## wurtzite HgTe
GGA-PBEsol results
theoretical band-gap energy: 0.00 eV
measured: HgTe (zincblende, F-43m): band gap 0.0 eV (298 K, zero-gap, direct)

## AlCuIr [#156]
GGA-PBEsol results
theoretical band-gap energy: 0.00 eV

## Ir, at a pressure of 7.5 GPa
optB88-vdW results
theoretical band-gap energy: 0.00 eV
measured: Ir (Fm-3m) at ambient pressure: band gap 0 eV (a metal, no gap)

## ZnLiAs [#216], constrained to the LiZnP lattice
HSE06@PBE results
theoretical band-gap energy: 1.50 eV
measured: unstrained ZnLiAs (F-43m): band gap 1.51 eV